Simulation summary

We ran PBEsol on the (11-20) surface of YAlN2 (space group P3m1) (3.5 Å film) and found that its surface energy is 1.00 J/m^2.
When fluorite-type Al₂Pt (110) (space group Fm-3m) (8.3-Å-thick slab) is calculated with PBEsol, the density of states within about 0.2 eV of the Fermi energy is 0.437 states/eV per atom.
We ran HSE06+D3(BJ) on a 2D slab of GaTe and found that its computed energy gap is 2.12 eV.
We ran LDA on C₂NbSi (10-10) (space group P6₃mc) (8.2-Å-thick slab) and found that its work function φ is 4.10 eV.
When a neutral Sc vacancy in ScInO3 (space group R32) (40-atom cell, from the pure elements) is calculated with PBE, the E_form is 13.20 eV.
We ran EAM (force field) on Pt (space group Fm-3m) and found that its G_H is 42.99 GPa, its Young's modulus E in the Hill approximation is 121.6 GPa, its stiffness matrix element C11 is 264.8 GPa, its stiffness matrix element C12 is 222.6 GPa, its stiffness matrix element C44 is 68.95 GPa and its Poisson's ratio ν_H in the Hill approximation is 0.414. In experiments on Pt (Fm-3m), the shear modulus is 64 GPa (approximate, sample dependent), the Young's modulus is 165 GPa (298 K), the C11 is 346.7 GPa (fcc, 298 K), the C12 is 250.7 GPa (fcc, 298 K), the C44 is 76.5 GPa (single crystal, 300 K) and the Poisson's ratio is 0.39 (298 K).
We ran vdW-DF-cx on Sb_S in S (space group P3₁21) (substitution level 1/27) and found that its total magnetization of the cell is 1 μB and its maximum local spin moment is 0.716 μB.
When LuO₃Sc (space group P3m1) is calculated with MACE-MPA-0 (machine-learned potential), the heat of formation is -3.67 eV/atom.
We ran PBE on Al_Ge in ordered Sn₀.₂₅Si₀.₆₂₅Ge₀.₁₂₅ (space group P3m1) (substitution level 1/4) (remark: doubtful) and found that its density of states within about 0.4 eV of the Fermi energy is 0.104 states/eV per atom.
When Cd₂S₃Zn (100) (space group I-4m2) (6.1-Å-thick slab) is calculated with PBE, the surface energy is 0.40 J/m^2.
When the (100) surface of Al2AsSb (space group P-4m2) (19.1 Å film) is calculated with revTPSS, the electron affinity (EA) is 4.32 eV.
We ran PBEsol on V_B⁰ in AsB₂Sb (space group P-4m2) (32 atoms/cell) and found that its computed occupied-unoccupied gap is 0.000 eV.
When the (100) surface of Ni2PI (space group Pmn21) (7.0 Å film) is calculated with r2SCAN+rVV10, the density of states within about 0.2 eV of the Fermi energy is 0.631 states/eV per atom.
We ran PBEsol on V_Te⁰ (next to 5 Bi and 1 Sb) in a sheet of Bi₃SbSe₃Te₃ (20-atom host supercell, chemical potentials taken from the elemental phases) and found that its E_form is 1.74 eV.
We ran PET-OMat-S (machine-learned potential) on Sb substituting for P (site 8 of 8) in In3Al5P8 (space group Cm) (1 in 16) and found that its substitution energy is 1.12 eV.
We ran PBE on Fe₂Ni₃ (100) (space group C2/m) (10.8-Å-thick slab) and found that its total magnetic moment per atom is 1.48 μB/atom.
When a neutral C vacancy in Hf2CSn MAX phase (space group P63/mmc) (32-atom cell) is calculated with PW91, the density of states within about 0.4 eV of the Fermi energy is 0.432 states/eV per atom.
When the (010) surface of HfTi2N3 (space group C2/c) (13.8 Å film) is calculated with PBEsol, the mean nearest-neighbour distance is 2.086 angstrom, the slab thickness d between the centres of the outermost atoms is 12.09 angstrom and the smallest interatomic separation is 2.012 angstrom.
When rock-salt NSc (space group Fm-3m) is calculated with PET-OMAD-S+D3(BJ) (machine-learned potential), the volume per atom is 10.8 Å³/atom. As measured, NSc (Fm-3m) has a volume of 11.39 Å³/atom (diffraction).
When corundum-type O₃Ti₂ (space group R-3c) is calculated with r2SCAN (remark: doubtful), the density of states within about 0.2 eV of the Fermi energy is 0.269 states/eV per atom.
We ran RPBE on the (110) surface of anatase (O₂Ti) (6.7-Å-thick slab) (remark: doubtful: it includes the strain energy of another functional's geometry) and found that its surface energy is 0.98 J/m^2. When O2Ti (anatase, I41/amd) is measured, the mean surface energy is 0.7 J/m².
When FePd (11-20) (space group R-3m) (8.1-Å-thick slab) is calculated with PBEsol, the density of states within about 0.2 eV of the Fermi energy is 0.887 states/eV per atom, the spin polarization around the Fermi energy is -67.60 % and the maximum local spin moment is 3.164 μB.
We ran r2SCAN+rVV10 on Al₆AsP₂Sb₃ (space group Cm) (remark: doubtful: it includes the strain energy of another functional's geometry) and found that its heat of formation is -0.38 eV/atom.
When a 2D slab of MgSnTe₄Ti is calculated with PBE, the lattice parameter a is 4.108 angstrom and the thickness between the outermost atoms is 11.10 angstrom.